Computed values

| Crystal | Symmetry | Case | experiment | Functional | Remark | Result |
|---|---|---|---|---|---|---|
| magnesium metagermanate ilmenite | - | temperature: 300, grain: 20, mass of: Mg, mass: 65.4 | - | Boltzmann equation in the hybrid HSE06, with Mg's mass set to 65.4 | - | κ_l,avg (grain size 20 nm, T = 300 K, BTE/HSE06, mass of one species changed) 4.71 W/(m·K) |
| FeNi7 | Fm-3m | j: 0.2, double counting: fixed, bands: r2scan, kelvin: 600 | - | r2SCAN+DMFT at 600 K with J = 0.2 eV and a fixed double counting | - | change in resistivity ρ on lowering the assumed scattering rate from Γ to Γ/10 51 % |
| Co8N | Fm-3m | - | - | r2SCAN+DMFT at 600 K with a fixed double counting | - | change in resistivity ρ on lowering the assumed scattering rate from Γ to Γ/10 33 %; electronic contribution to the thermal conductivity of the paramagnetic phase at 600 K (DMFT) 25.8 W/(m·K) |
| tantalum molybdenum sulfide (Ta2MoS6) | Cm | - | - | the Boltzmann equation for a metal (r2SCAN, scaled by Ziman's formula, with PBEsol's spin-orbit correction) | - | phonon-limited resistivity at 77 K from the Ziman formula (r2SCAN, including any spin-orbit correction) 36.74 μΩ-cm |
| alpha-dicalcium silicate(11-20) slab | P-3m1 | - | - | DFT-r2SCAN | - | surface energy σ 1.10 J/m2 |
| scandium titanium nitride (ScTiN) | Pmc2_1 | - | - | r2SCAN, for the best-conducting or the mean polarisation | above a zero of ε1 at 0.23 eV that is too damped to count | lowest plasmon energy for the most conductive or the average polarisation 14.53 eV |
| niobium vanadium oxide (NbVO4) | C2/m | - | - | r2SCAN+U | - | ΔE_f -2.83 eV/atom |
| orthorhombic indium monosulfide | Pnnm | temperature: 300 | - | Boltzmann equation in PBEsol | - | average lattice thermal conductivity at 300 K from the Boltzmann transport equation (PBEsol) 4.36 W/(m·K); phonon thermal conductivity κ_ph in the direction where it is lowest, from the Boltzmann equation with the PBEsol functional at 300 K 2.50 W/(m·K); lattice thermal conductivity anisotropy κ_max/κ_min at 300 K (PBEsol, BTE) 2.55; PBEsol-BTE average phonon linewidth normalized by frequency at 300 K 2.22 %; κ_C/(κ_P + κ_C) at T = 300 K (PBEsol phonon BTE) 2.34 % |
| ZrSe3 (zirconium triselenide) | P2_1/m | (001)-oriented surface | - | r2SCAN+rVV10 | - | IP 5.63 eV |
| rock salt gallium telluride | - | - | GaTe (monoclinic, C2/m): density = 5.44 g/cm³ | DFT-r2SCAN | - | ρ_calc 6.52 g/cm^3; E_compound − E_competing phases 229 meV atom⁻¹; cohesion energy 2.77 eV/atom; total density of states (TDOS) at E_F 0.37 per eV per atom |
| RbCdGeAs2 | P-1 | - | - | r2SCAN+rVV10, averaged at 300 K | - | avg. m_h* 0.92 m_0 |
| CdSiBi2 | I-42d | - | - | Boltzmann equation in r2SCAN+rVV10 | without scattering by electrons; metallic, and in good metals electrons carry most of the heat; the lattice part leaves out scattering by electrons, so may be too high | anisotropy factor κ_lat(max)/κ_lat(min) at T = 300 K from the BTE with the r2SCAN meta-GGA 1.21; lowest directional κ_L at 300 K (r2SCAN, phonon BTE) 1.04 W/(m·K); r2SCAN BTE lattice thermal conductivity at 300 K, averaged over x, y and z 1.18 W/(m·K) |
| tetragonal thallium indium diselenide | I4/mcm | - | band gap = 1.18 eV (300 K, optical absorption edge) | DD-RSH-CAM with spin-orbit coupling | - | theoretical band gap E_g 1.01 eV |
| niobium silicide (NbSi) | Cmcm | - | - | DFT-r2SCAN | - | r2SCAN square-wire resistivity ρ (w = 8 nm, T = 300 K, any SOC correction included) 32.6 μΩ-cm; Drude relaxation time at 300 K (r2SCAN, with any spin-orbit correction) 5.1 fs; phonon-limited resistivity at 77 K from the Ziman formula (r2SCAN, including any spin-orbit correction) 5.65 μΩ-cm; r2SCAN plasma energy including any spin-orbit correction 5.52 eV; r2SCAN phonon-limited temperature coefficient of resistivity α at 300 K with any correction for spin-orbit coupling 0.361 % per K; maximum-to-minimum directional resistivity ratio 1.70 |
| Zn3Se2S | Cc | - | - | DFT-r2SCAN | - | r2SCAN electronic dielectric constant 6.07 |
| ordered Ga1.75Al0.25O3(110) slab | P-1 | - | - | DFT-r2SCAN | - | surface energy σ 0.71 J/m2 |
| Sc4Ir2In5 | P2/m | - | - | DFT-r2SCAN | - | theoretical band gap E_g 0.00 eV |
| Cu3SiTe4(110) slab | I-42m | - | - | DFT-r2SCAN | - | surface energy σ 0.45 J/m2 |
| aluminum tin oxide (Al4SnO8) | C2/m | temperature: 300, mass of: Al, mass: 114.8 | - | Boltzmann equation in the hybrid HSE06, with Al's mass set to 114.8 | - | wave-like tunneling fraction of κ_L at 300 K from the HSE06 Boltzmann transport equation with one element's atomic mass altered 1.78 %; 4ph share of the total scattering rate of heat-carrying phonons at 300 K (HSE06 phonon BTE, mass substitution on one element) 4.1 %; κ_L-weighted median phonon MFP at 300 K (HSE06 BTE, one element's atomic mass modified) 61.7 nm; HSE06 phonon BTE thermal conductivity in the a direction at 300 K with a modified mass for one atomic species 11.05 W/(m·K); κ_ph,b (300 K, HSE06 BTE, modified mass for one atomic species) 23.97 W/(m·K); κ_ph parallel to c at 300 K from the Peierls–Boltzmann equation at the HSE06 level, with one element assigned a different mass 14.65 W/(m·K) |
| AgHfF6 | C2/m | - | - | DFT-HSE06 | - | theoretical band gap E_g 2.89 eV |
| In4Se3 (tetraindium triselenide) | Pnnm | - | thermal conductivity = 0.84 W/(m K) (polycrystal, 323 K, less the electrons' part, laser flash) | DFT-r2SCAN | - | aa component of the lattice thermal conductivity tensor at 300 K (BTE with r2SCAN force constants) 0.61 W/(m·K); κ_ph(300 K) parallel to b from the Peierls–Boltzmann equation at the r²SCAN level 0.42 W/(m·K); c-axis κ_lat at 300 K from first-principles Boltzmann transport (r²SCAN) 1.09 W/(m·K); phonon mean free path at 50% cumulative lattice thermal conductivity at 300 K (BTE, r2SCAN) 23.8 nm; r2SCAN-BTE orientationally averaged lattice thermal conductivity at 300 K in the isotopically pure limit 0.71 W/(m·K); relative weight of four-phonon processes in the scattering of heat-conducting phonons at 300 K (r2SCAN Boltzmann transport) 18.0 % |
| Sc4AlN3 | P63/mmc | - | - | DFT-r2SCAN | - | total magnetic moment per atom 0.00 μ_B/atom |
| polar orthorhombic zirconia | - | - | ZrO2 (monoclinic, P21/c): smallest direct gap = 5.3 eV (electron energy loss spectroscopy) | DFT-HSE06 | - | theoretical lowest direct bandgap 5.64 eV |
| NdMg4Ga2 | P42/mnm | (301) surface | - | DFT-r2SCAN | - | work function Φ 3.55 eV |
| lithium erbium sulfide (LiErS2) | R-3m | - | - | DFT-r2SCAN | - | ΔE_f -2.13 eV/atom |
| bismuth molybdenum oxide (BiMoO4) | Pna2_1 | - | - | DFT-r2SCAN | the magnetic order is undecided | largest local moment 0.48 μ_B; magnetisation μ_0M 0.13 T; FM stabilisation energy against the most favourable competing order 2 meV per magnetic atom |
| lead titanium oxide (PbTi2O5) | Pmmn | - | - | DFT-r2SCAN | - | shear modulus of elasticity 37 GPa; Young's modulus 90 GPa |
| samarium iron aluminum nitride (Sm2Fe15Al2N3) | R-3m | - | - | DFT-r2SCAN | 4f levels left out | theoretical band gap E_g 0.00 eV |
| BaCd(CO3)2 | R-3 | - | - | r2SCANh | - | total magnetic moment per atom 0.00 μ_B/atom |
| HgTeSe2 | P2_1 | - | - | HSE06+D3 | - | volume 27.2 Å³/atom |
| Sc-Hf-Sn compound ScHfSn | P4/nmm | - | - | Eliashberg theory (on r2SCAN's linear response, with PBEsol's spin-orbit correction) | - | r2SCAN electronic specific heat coefficient γ, including any spin-orbit correction 4.24 mJ/(mol K²); superconducting transition temperature from anisotropic Eliashberg theory in r2SCAN, including any correction for spin-orbit coupling 0.0 K; electron-phonon coupling parameter λ_el-ph 0.25; isotropic Eliashberg T_c (r2SCAN, SOC-corrected where applicable) 0.0 K; λ⟨ω²⟩ (r2SCAN, with any SOC correction) 60 meV²; Allen–Dynes logarithmic average frequency 12.8 meV |
| lithium iron vanadium oxide (Li3FeV4O12) | P1 | - | - | r2SCAN+U | - | volume 11.9 Å³/atom |